Computed values

monoclinic Bi$_3$Ge$_2$Mg$_2$P (C2), under +6.75% shear between [001] and [010] by GGA-PBEsol (remark: doubtful: differences from other cells or methods may come from unequal k-meshes, smearings or other settings) → lowest optical phonon at the zone centre (negative if imaginary) 28.51 cm⁻¹
monoclinic Au$_5$BiF$_8$ (C2/m) by r²SCAN (remark: doubtful) → mean electronic relative permittivity 6.691, long-wavelength refractive index (mean over directions) 2.587
cubic KNa$_2$Sb (Fm-3m), ε$_{biax}$ = +1.6% in the (001) plane by GW (G0W0 from PBE) → computed band gap 1.45 eV; vs observed: KNa2Sb (cubic, AlCu2Mn type, Fm-3m): band gap = 1.0 eV (p-type)
cubic H$_6$IrKPb (F-43m) by RPA@r²SCAN → formation energy -0.11 eV/atom
cubic Ag$_6$InSn (Fm-3m) by r²SCAN → density of states within about 0.2 eV of the Fermi level 0.285 states/eV per atom
hexagonal AlSb (P6$_3$/mmc), ε$_{biax}$ = -2% in the (0001) plane by HSEsol → volume 22.2 Å³/atom; vs observed: unstrained AlSb (F-43m): volume = 28.86 Å³/atom (diffraction)
Sn6SiC (P3m1) by HSE → density of states within about 0.2 eV of the Fermi level 0.185 states/eV per atom
orthorhombic MnPt$_4$Ta$_2$V (Cmmm) by HSE → formation energy -0.74 eV/atom
In3Al2AsSb4 (R3m), -0.5% biaxial strain in the (0001) plane by r²SCAN (remark: without LO-TO splitting) → highest zone-center phonon frequency 352 cm-1
Na2LiInCl6 (R3) by GGA-PBEsol → static dielectric constant 6.3
CrNbC2 (Pmm2) by GGA-PBEsol → transverse speed of sound in a polycrystal 4.266 km/s, elastic Debye temperature 665.5 K
trigonal AsIn$_3$NSb (P3m1) by GGA-PBEsol (remark: doubtful) → phonon-limited resistivity at 300 K 111.7 μΩ cm
trigonal CHf$_3$N$_3$Ta (P3m1) by TPSS (remark: doubtful: it includes the strain energy of another functional's geometry) → formation energy -1.42 eV/atom
orthorhombic BrClLuScTe$_2$ (Pmm2), ε$_{biax}$ = -3% in the (001) plane by HISS → computed band gap 1.33 eV
pyrite-type GeN2 (Pa-3) by GGA-PBEsol → computed smallest direct gap 2.838 eV
rhombohedral Ba$_2$Li$_3$P$_3$Sr (R32) by r²SCAN → formation energy -1.06 eV/atom
cubic AuGaLaMg (F-43m) by HSE (remark: without LO-TO splitting) → highest zone-center phonon frequency 181 cm-1
monoclinic AsCoO$_4$ (C2/m) by B1WC → computed band gap 3.49 eV
monoclinic Cl$_2$H$_2$O$_2$PbSr (Cm) by r²SCAN (remark: doubtful) → mean electron effective mass 0.87 m_e
cubic AuLuNi$_4$ (F-43m) by PET-OMat-S (machine-learned potential) (remark: without LO-TO splitting) → highest zone-center phonon frequency 320 cm-1
Zr3S3SeTe2 (Cm) by optPBE-vdW → volume 27.4 Å³/atom
rhombohedral O$_6$Sc$_2$SnZn (R3) by r²SCAN (remark: without LO-TO splitting) → highest zone-center phonon frequency 650 cm-1
cubic AgNi$_3$ (Pm-3m) by r²SCAN → lowest optical phonon at the zone centre (negative if imaginary) 135.7 cm⁻¹
tetragonal Ga$_2$NTi$_6$ (I4/mmm) by GGA-PBEsol → density of states within about 0.2 eV of the Fermi level 1.258 states/eV per atom, shear modulus (Hill average) 47.24 GPa, Young's modulus (Hill average) 128.2 GPa, elastic constant C11 241.0 GPa, elastic constant C12 73.55 GPa, elastic constant C13 138.3 GPa